Calculations on monoclinic SbAlCl₆ in C2/m with r2SCAN+D3(BJ) yield a formation energy of -1.41 eV per atom.
With GGA-PBEsol, we obtain for orthorhombic PuPt in Cmcm a formation energy of -0.87 eV per atom.
Calculations on Cu2GeSSe2 in Cmc21 with AM05 (remark: doubtful: it includes the strain energy of another functional's geometry) yield a formation energy of -0.22 eV per atom.
With rev-vdW-DF2, we obtain for tetragonal Nb₄MoIr₃ in I4/mmm (remark: doubtful: it includes the strain energy of another functional's geometry) a formation energy of -0.28 eV per atom.
With MS-PBEl, we obtain for K2ZnSnSe4 in I-42m a formation energy of -0.84 eV per atom.
With PET-OMat-S (machine-learned potential), we obtain for Rb2UBr6 in Fm-3m a formation energy of -1.73 eV per atom.
With PET-OMat-S (machine-learned potential), we obtain for RuNiAl2 in P4/mmm a formation energy of -0.72 eV per atom.
With DFT-LDA, we obtain for trigonal VPt₂S₂Se₄ in P3m1 (FM state) (remark: doubtful: it includes the strain energy of another functional's geometry) a formation energy of -0.50 eV per atom.
Calculations on C15 ZrFe2 in Fd-3m with GGA-PBEsol yield a formation energy of -0.31 eV per atom. Measurements on it find a formation enthalpy of -75 kJ/mol (give or take 0.021, at 298 K, from a review of thermodynamic studies).
Calculations on LuCo in Cmcm with GGA-PBEsol yield a formation energy of -0.25 eV per atom.
Calculations on Ca2Ir4ZnGa3 in P-4m2 with PET-OMAD-S (machine-learned potential) yield a formation energy of -0.47 eV per atom.
With PET-OMat-S (machine-learned potential), we obtain for tetragonal Fe₄CoGa₅ in P4/mmm a formation energy of -0.09 eV per atom.
Calculations on rhombohedral HgIn₄Sb₄S in R3m with GGA-PBEsol yield a formation energy of -0.09 eV per atom.
With GGA-PBEsol, we obtain for orthorhombic KHg₂PSe₄ in I222 a formation energy of -0.33 eV per atom.
With GGA-PBEsol, we obtain for Sn4SbAs2 in Ama2 a formation energy of 0.03 eV per atom.
With DFT-LDA, we obtain for Ca2Sc3Se6 in C2/m (remark: doubtful: it includes the strain energy of another functional's geometry) a formation energy of -1.87 eV per atom.